Cd2 O4 Sn1 (Pbam, #55), ε$_{biax}$ = +2.4% in the (100) plane, all other strains zero / DD-r2SCANH / calculated energy band gap 2.59 eV
hexagonal BN, [1-100]–[0001] shear strain: +1.5% / DD-r2SCANH / calculated energy band gap 6.74 eV [measured: unstrained BN (hexagonal, P63/mmc): band gap = 6.4 eV (approximate)]
Mg1 O4 W1 (Cmcm, #63) / DD-r2SCANH / calculated energy band gap 7.73 eV [measured: Mg1 O4 W1 (wolframite, monoclinic, P2/c): band gap = 4.06 eV]
ordered AlP$_{0.5}$Sb$_{0.5}$ (R3m, #160), under an applied pressure of 3 GPa / hybrid DFT (HSE06) / calculated energy band gap 0.99 eV